First-principles data

Formula & Space group & Case & Functional & Remark & Result & expt. \\
\hline
cuprous aluminum tetrachloride & #82 & - & SG4 & - & formation energy -1.1 eV/atom & - \\
wurtzite InAs & P63mc & -0.8% uniaxial strain along [0001] & DFT-PBEsol & without LO-TO splitting & highest zone-center phonon frequency 212 cm-1 & InAs (P63mc): highest zone-centre phonon 217.2 cm⁻¹ (nanostructure, 78 K, Raman scattering) \\
In2 Sc1 Zn1 & #123 & - & WC & - & elastic constant C13 50.24 GPa; elastic constant C33 136.7 GPa; elastic constant C44 54.49 GPa; Poisson's ratio (Hill average) 0.238; longitudinal speed of sound in a polycrystal 4.529 km/s; transverse speed of sound in a polycrystal 2.654 km/s & - \\
ErPtP & F-43m & - & PET-OMat-S (machine-learned potential) & - & longitudinal speed of sound in a polycrystal 3.741 km/s; transverse speed of sound in a polycrystal 1.548 km/s; elastic Debye temperature 190.4 K & - \\